Within PBEsol, 2H-YCuO₂ (under 2.5 GPa pressure) is found to have a lowest optical phonon at the zone centre (negative if imaginary) of 32.32 cm⁻¹, a mean lattice thermal conductivity at 300 K of 13.24 W/(m K), a lattice thermal conductivity across the c axis at 300 K of 13.34 W/(m K), a lattice thermal conductivity along the c axis at 300 K of 13.05 W/(m K) and a mean lattice thermal conductivity at 300 K with a single isotope of each element of 13.39 W/(m K).
Within SevenNet-0 (machine-learned potential), Pt₂Zn₂Sn [P3̄m1, No. 164] is found to have a volume of 18.4 Å³ per atom.
Within PBEsol, NbMo₄Pt₂Rh [P4̄m2, No. 115] is found to have an elastic constant C33 of 477.6 GPa, an elastic constant C44 of 40.22 GPa, a Poisson's ratio (Hill average) of 0.368, a longitudinal speed of sound in a polycrystal of 5.295 km/s, a transverse speed of sound in a polycrystal of 2.422 km/s and an elastic Debye temperature of 327.2 K.
Nb₂AuC [R3̄m, No. 166] was studied in r2SCAN (remark: without LO-TO splitting), where its highest zone-center phonon equals 638 cm⁻¹.
Within PBEsol, Al₂SbAs [P4̄m2, No. 115] (1/1 superlattice) is found to have a formation energy of -0.25 eV per atom.
NaLi₂P [R3m, No. 160] was studied in PET-OMat-S (machine-learned potential), where its shear modulus (Hill average) equals 17.50 GPa, its Young's modulus (Hill average) equals 42.53 GPa, its elastic constant C11 equals 80.36 GPa, its elastic constant C12 equals 15.87 GPa, its elastic constant C13 equals 3.25 GPa and its elastic constant C33 equals 37.83 GPa.
Mg2CdZnS4 [P-42m] was studied in r2SCAN+D3(BJ)-ATM, where its electron effective mass equals 0.23 electron masses.
Sr2SF2 [P-3m1] was studied in GLLB-SC (remark: doubtful), where its hole mass (harmonic mean over directions) equals 1.784 m_e.
Ba₄Pt₂ZnCuSb₄ [Imm2, No. 44] (-2% [001] uniaxial strain) was studied in PET-OMat-S (machine-learned potential) (remark: without LO-TO splitting), where its highest zone-center phonon equals 181 cm⁻¹.
YSi₂NbO₈ [I4̄m2, No. 119] (in the unit cell of LaSi₂NbO₈) was studied in HSE06, where its calculated band gap equals 3.85 eV.
Within r2SCAN, CsK₃Au₂Bi₂ [Pm, No. 6] (remark: doubtful) is found to have a static dielectric constant of 13.7.
Within TM, AlZr [P3̄m1, No. 164] is found to have a volume of 20.0 Å³ per atom.
VGaO₂ [R3̄m, No. 166] was studied in RPA@r2SCAN (remark: doubtful: the cells may be in different spin or electronic states, so their differences needn't come from the stated change), where its formation energy equals -1.83 eV per atom.
Within r2SCAN, InGaY₂N₄ [R3m, No. 160] is found to have an electron effective mass of 0.16 electron masses.
Sc₃Bi₂AgSe₈ [R3m, No. 160] was studied in PBEsol, where its volume equals 26.7 Å³ per atom.
Within r2SCAN+D3(BJ), t-ZrO₂ is found to have a static dielectric constant of 48.8. In experiments on it, the static permittivity is 26 (tetragonal, ceramic, 298 K, at 100 kHz).
Cs₂Li₄BiSb [Pmm2, No. 25] was studied in r2SCAN+D4 (remark: doubtful), where its static dielectric constant equals 10.6.
Within LDA, CaZrP₂O₈ [C2/m, No. 12] is found to have an electron effective mass of 1.76 electron masses.
In2BNP2 [Cm] (-1.5% uniaxial strain along [001]) was studied in MACE-MPA-0 (machine-learned potential), where its lowest optical phonon at the zone centre (negative if imaginary) equals 68.63 cm⁻¹.
Within r2SCAN, Cs₂HgGeSe₄ [I4̄, No. 82] (remark: without LO-TO splitting) is found to have a highest zone-center phonon of 261 cm⁻¹.
Li₂ZnBr₄ [I4̄, No. 82] was studied in r2SCANh, where its volume equals 26.9 Å³ per atom. In experiments on Li2ZnBr4 (Pnma), the volume is 24.79 Å³/atom (diffraction).
Within revM06, CaSiTeO6 [P-6c2] (+1.5% uniaxial strain along [0001]) is found to have a calculated band gap of 7.49 eV.
Within PBEsol+U, CdHgZn₂S₄ [R3m, No. 160] (-4.5% [112̄0] uniaxial strain) is found to have an energy relative to the unstrained cell of 9.308 meV/atom and a uniaxial stress, positive in tension of -2.961 GPa.
Within DD-r2SCANH, solid hydrogen peroxide (HO) [P41212] (+0.8% biaxial strain in the (110) plane) is found to have a calculated smallest direct gap of 10.54 eV.